Computed values

ordered PtI0.5Br1.5 (P1, triclinic) (ε_biax = -1% in the (001) plane) was studied in LAK, where its calculated smallest direct gap equals 1.710 eV.
ordered Rb0.5K0.5Sr0.25Ca0.75Sb (Fmm2, orthorhombic) was studied in GGA-PBEsol, where its G_VRH equals 8.67 GPa, its Young's modulus E in the Hill approximation equals 22.44 GPa, its maximum zone-centre vibrational frequency of the computational cell equals 213.2 cm^-1, its ΔE_mix vs. P4mm RbKCa2Sb2 and P4mm RbKSr2Sb2 equals 3.933 meV/atom, its Voigt-Reuss-Hill Poisson ratio ν_VRH equals 0.295 and its polycrystalline longitudinal elastic wave velocity vl equals 3.021 km/s.
Within HSE06+D3, F (Fmmm, orthorhombic) (external pressure of 3 GPa) (remark: doubtful: two programs disagree under rVV10) is found to have an atomic volume of 12.5 Å³ per atom.
Within GGA-PBEsol, ordered YRh2Al0.5Ga1.5 (Amm2, orthorhombic) (remark: without LO-TO splitting) is found to have a top zone-centre optical mode of 363 cm^-1.
As measured, unstrained CSi (P3m1) has a volume of 10.35 Å³/atom (diffraction). 15R-CSi (R3m, rhombohedral) (ε_biax = +0.8% in the (11-20) plane) was studied in r²SCAN, where its atomic volume equals 10.5 Å³ per atom.
Within HSE, Hf3Sc2Zn (P4/mmm, tetragonal) is found to have a density of states N(E) averaged over approximately EF ± 0.2 eV of 0.870 states/eV per atom, a G_VRH of 41.37 GPa, a Young's modulus E in the Hill approximation of 107.0 GPa, an elastic modulus C11 of 141.5 GPa, an elastic modulus C12 of 49.02 GPa and an elastic modulus C13 of 69.57 GPa.
ordered Si2.5Ge1.5C (R3m, rhombohedral) (external pressure of 2 GPa) was studied in LDA, where its density of states N(E) averaged over approximately EF ± 0.2 eV equals 0.149 states/eV per atom.
Within PET-OMat-S (machine-learned potential), Si6VW2 (C222, orthorhombic) is found to have a G_VRH of 137.5 GPa, a Young's modulus E in the Hill approximation of 336.2 GPa, a Voigt-Reuss-Hill Poisson ratio ν_VRH of 0.222, a polycrystalline longitudinal elastic wave velocity vl of 6.892 km/s, a vt (polycrystal) of 4.118 km/s and an elastic Debye temperature θD of 571.9 K.
Within PBEsol+D3(BJ), CsLiMgO2 (C2/m, monoclinic) (remark: doubtful: it includes the strain energy of another functional's geometry) is found to have a formation energy per atom of -2.08 eV atom⁻¹.
Within r²SCAN+rVV10, YCoAl5 (P4/mmm) (+1% uniaxial strain along [100]) is found to have a density of states N(E) averaged over approximately EF ± 0.2 eV of 0.256 states/eV per atom, an E_strained − E_unstrained of 1.016 meV/atom and an axial stress under uniaxial loading (tensile positive) of 1.972 GPa.
Within r²SCAN, Sc2InGaO6 (P-3m1) (-1% uniaxial strain along [0001]) is found to have an E_strained − E_unstrained of 1.023 meV/atom and an axial stress under uniaxial loading (tensile positive) of -2.399 GPa.
Within GGA-PBEsol, ordered Hf0.5Ti0.5SnC2 (P3m1, trigonal) (ε_biax = -1% in the (11-20) plane) is found to have an E_strained − E_unstrained of 2.471 meV/atom and a half-trace of the in-plane stress tensor (compression negative) of -2.598 GPa.
Within GGA-PBEsol, anti-rutile NTi2 (ε_biax = -1% in the (110) plane) is found to have a strain perpendicular to the (110) plane of 0.496 %.
PtSSn (Pca21, orthorhombic) was studied in HISS+SOC, where its calculated band-gap energy equals 1.31 eV.
In2MgSe6Zn2 (P1, triclinic) (ε_biax = -2% in the (100) plane) was studied in HSE, where its atomic volume equals 26.2 Å³ per atom.
Within HSE, Mg3Zn3S2Te4 (Cm) (remark: doubtful) is found to have a directional harmonic mean hole mass ⟨1/mh*⟩⁻¹ of 0.505 mₑ.
Within GGA-PBEsol, Ba2CaO6Ta (C2/m, monoclinic) is found to have a formation energy per atom of -2.88 eV atom⁻¹.
Within PET-MAD-S 1.6 (machine-learned potential), BrF4Li (I-4, tetragonal) (remark: doubtful: it relaxed to a cell whose proportions differ from the given one's by over 8%) is found to have an elastic modulus C44 of 4.63 GPa, a Voigt-Reuss-Hill Poisson ratio ν_VRH of 0.326, a polycrystalline longitudinal elastic wave velocity vl of 3.120 km/s, a vt (polycrystal) of 1.586 km/s and an elastic Debye temperature θD of 215.6 K.
CsKO2Pd (C2/m, monoclinic) was studied in TPSS, where its calculated band-gap energy equals 1.29 eV.
Au3PSSe3 (Cm, monoclinic) was studied in r²SCAN, where its ⟨dNN⟩ (Au site, 4-fold coordination) equals 2.653 Å.
ordered AsSeBr0.75Cl0.25 (Cm, monoclinic) (using the Sb4Se4Br3Cl cell parameters) was studied in HSE06+D3(BJ), where its calculated smallest direct gap equals 1.397 eV.
Within LDA, Ba2O6SbTl (I4/m, tetragonal) (remark: without LO-TO splitting) is found to have a top zone-centre optical mode of 674 cm^-1.
MgZn5S2Se2Te2 (P1) was studied in r²SCAN+D4, where its electron effective mass m* equals 0.16 mₑ.
Within PBEsol+D3, BCl3 (P63/m, hexagonal) (external pressure of 4 GPa) is found to have a lowest Γ-point phonon frequency excluding acoustic modes (imaginary reported as negative) of 78.70 cm^-1.